{"compound": "rock-salt HgTe", "system": "relaxed from the rocksalt structure", "method": "rSCAN", "DOS within ~0.4 eV of E_F [states/eV per atom]": 0.525}
{"compound": "Zn₃MnO₄", "space_group": "Pm-3m", "method": "GGA-PBEsol", "remark": "doubtful", "DOS within ~0.4 eV of E_F [states/eV per atom]": 0.090}
{"compound": "ordered Sn₀.₅Ge₀.₅Te", "space_group": "Cm", "method": "GW (G0W0 from PBE)", "calculated smallest valence-to-conduction band gap at the same k-point [eV]": 0.378}
{"compound": "WSSe", "space_group": "P-3m1", "method": "PBE0@PBE", "calculated smallest valence-to-conduction band gap at the same k-point [eV]": 2.896, "observed": "WSSe (alloy, P63/mmc): optical gap 1.77 eV (1 layer, micro-photoluminescence peak)"}
{"compound": "Sc₂AlIn₃N₆", "space_group": "P1", "system": "+0.75% (010) biaxial strain", "method": "GGA-PBE", "atomic volume [Å³/atom]": 15}
{"compound": "ordered Al₀.₆In₀.₄N", "space_group": "R-3m", "method": "GGA-PBE", "calculated bandgap energy [eV]": 2.1}
{"compound": "Hf₂ZrVSi₄", "space_group": "Pmm2", "method": "PET-MAD-S 1.6 (machine-learned potential)", "remark": "without LO-TO splitting", "maximum zone-center phonon frequency (no LO-TO splitting) [cm-1]": 382}
{"compound": "InAg7O4", "space_group": "C2/m", "method": "GGA-PBEsol", "DOS within ~0.4 eV of E_F [states/eV per atom]": 0.094}
{"compound": "alpha-cristobalite SiO₂", "space_group": "P4₁2₁2", "method": "r²SCAN", "atomic volume [Å³/atom]": 14, "observed": "volume 14.36 Å³/atom (301 K, diffraction)"}
{"compound": "TiS₂", "space_group": "P-3m1", "system": "+3% (0001) biaxial strain", "method": "PBE+D3(BJ)", "atomic volume [Å³/atom]": 19, "observed": "unstrained TiS2 (P-3m1): volume 19.14 Å³/atom (diffraction)"}
{"compound": "Ta₃Al₅", "space_group": "Pmmm", "system": "(010) biaxial strain, ε_∥ = +2.4%, ε_⊥ = 0", "method": "r²SCAN", "DOS within ~0.2 eV of E_F [states/eV per atom]": 0.452, "energy relative to the unstrained structure [meV per atom]": 19.35, "⟨σ_∥⟩ (tension positive) [GPa]": 7.608}
{"compound": "SnSi₂O₆", "space_group": "C2", "method": "PBEsol+D3", "remark": "without LO-TO splitting", "maximum zone-center phonon frequency (no LO-TO splitting) [cm-1]": 1006}
{"compound": "In2GaAlP4", "space_group": "R3m", "system": "at 2 GPa", "method": "GFN1-xTB (tight binding)", "atomic volume [Å³/atom]": 23}
{"compound": "pyrite-type PtP2", "space_group": "Pa-3", "method": "GGA-PBEsol", "m_h* (harmonic average over directions) [m_e]": 0.222}
{"compound": "HfNBr", "system": "two-dimensional (2D) nanosheet, biaxial strain ε_∥ = +3%", "method": "revTPSS", "ionization potential [eV]": 6.3}
{"compound": "B₂NP", "space_group": "R3m", "method": "LDA", "atomic volume [Å³/atom]": 9}